Calculated properties

orthorhombic V5B6 (vanadium boride) (Cmmm) by r²SCAN+rVV10 → bulk modulus B 294 GPa
tetragonal KSrTa2O6 (potassium strontium tantalum oxide) (P4/mmm) by r²SCAN+rVV10 → magnetic moment 0.00 μB per atom
monoclinic Ba8Co7O21 (barium cobalt oxide) (Cc) by r²SCAN+U → volume per atom 14.2 Å³ per atom [experimental value: Ba8Co7O21 (Fdd2): volume = 13.84 Å³/atom (diffraction)]
tetragonal intermetallic Fe2CoPt5 (P4/mmm), elements: metals by r2SCAN meta-GGA → minimum site-exchange energy of two unlike atoms -0.09 eV
monoclinic Mn2CrO4 (manganese chromium oxide) (C2/c) by HSE06 hybrid DFT → volume per atom 10.9 Å³ per atom
rhombohedral CrAl15Sb12As4 (R3m) by r²SCAN+rVV10 → magnetic moment 0.00 μB per atom
KYSiS4 (P21) by r²SCAN, without spin-orbit coupling, over all directions → average electron effective mass 1.51 mₑ
Al3O3N (R-3m), face: (0 1 2) by r²SCAN+rVV10 → surface energy γ of the (012) face with its energetically favored termination 1.62 J/m²
orthorhombic intermetallic TbPdGa2 (Cmcm), (021) surface by r2SCAN meta-GGA → surface formation energy 1.42 J/m²
orthorhombic AgCd2AlS4 (silver cadmium aluminum sulfide) (Pmn2_1) by r²SCAN+rVV10 → volume per atom 23.0 Å³ per atom
rhombohedral copper scandium oxide by HSE06 hybrid DFT → computed E_g 3.63 eV [experimental value: optical gap = 3.88 eV (3-layer polytype, powder, UV-vis absorption spectra)]
orthorhombic FeCoB2 (iron cobalt boride) (Pmc2_1) by r2SCAN meta-GGA (remark: the magnetic order is undecided) → magnetic moment 0.00 μB per atom